First-principles data

At the r2SCAN+rVV10 level, Ba(OH)2·2H2O (Pm) shows a V/N of 9 Å³ per atom.

At the r2SCAN+U level, Li2NiGaO4 (P-1) shows a density of 4.98 g/cm3 and an energy relative to competing phases of 21 meV atom⁻¹.

According to r²SCAN, Ca2ScIrO6 (C2/m) has a maximum on-site magnetic moment of 0.84 Bohr magnetons, a saturation magnetization of 0.19 T, an absolute value of the spin polarization at EF of 100 % and a FM stabilisation energy against the most favourable competing order of 18 meV per magnetic atom.

According to r²SCAN, MnFeAs (Pnma) has a density of 7.09 g/cm3, an energy relative to competing phases of 75 meV atom⁻¹, a cohesive energy (E_coh) of 3.81 eV atom⁻¹ and an electronic density of states at the Fermi level N(EF) of 0.50 per eV per atom.

According to r²SCAN, CaSi(BO3)2 (R-3) has an enthalpy of formation of -2.9 eV atom⁻¹.

According to a Pourbaix diagram (r2SCAN+rVV10, with tabulated energies of ions and oxides), Mn2ScO5(OH) (Cm) has a maximum fraction of atoms other than O and H dissolved or released as gas at pH 14 between 0.6 and 1.5 V of 67 %, a volume ratio of oxygen-containing solid products to the parent phase at its least stable potential between 0.6 and 1.5 V at pH 14 of 0.3 and a maximum Pourbaix decomposition energy at pH 14 from 0.6 to 1.5 V of 0.10 eV atom⁻¹.

According to r2SCAN+U, LiBaMnO3 (C2/m) has a calculated bandgap energy of 0.8 eV.

According to r²SCAN, PaPtGe (P3m1) has an enthalpy of formation of -1.0 eV atom⁻¹.

According to r²SCAN, NaFe2O2N (Cmc2_1) has a maximum on-site magnetic moment of 3.27 Bohr magnetons, a saturation magnetization of 0.00 T and a FM stabilisation energy against the most favourable competing order of -656.6 meV per magnetic atom.

At the GGA-PBE level, strontium monofluoride (P4/mmm) shows a V/N of 23 Å³ per atom.

According to r²SCAN, Sc4Hf3Os5 (P4/mmm) has a lowest plasma frequency ωp along any direction of 1.65 eV, an intraband plasma frequency maximised over crystal directions of 2.33 eV, an rms Fermi velocity of 4.88 10⁵ m/s, a ρλ product of 58.7 10⁻¹⁶ Ω m², a minimum ρλ over the transport axes of 49.5 10⁻¹⁶ Ω m² and a worst-axis ρλ product of 93.5 10⁻¹⁶ Ω m².

At the r²SCAN level, RbNi4Si2 (R-3m) (NM calculation) shows an enthalpy of formation of -0.3 eV atom⁻¹.

At the r2SCANh level, Cs2TiO3 (Cmcm) shows an enthalpy of formation of -2.6 eV atom⁻¹.

According to r2SCAN+U, BaMoO2 (P4/mmm) has a density of 6.60 g/cm3 and an energy relative to competing phases of 179 meV atom⁻¹.

According to GGA-PBE, ReOsIr (Pnma) has a net spin moment of 0.0 μ_B/atom.

At the GGA-PBE level, MgB12S6 (R-3m) (no spin) shows a G of 77 GPa and a Young's modulus E of 190 GPa.